{"compound": "trigonal bismuth selenoiodide", "space_group": "P321, #150", "method": "rev-vdW-DF2", "E_form [eV per atom]": -0.4, "measured": "BiSeI (Pnma): formation enthalpy -103 kJ/mol, or -0.355 eV per atom (at 298 K, by electromotive force measurements)"}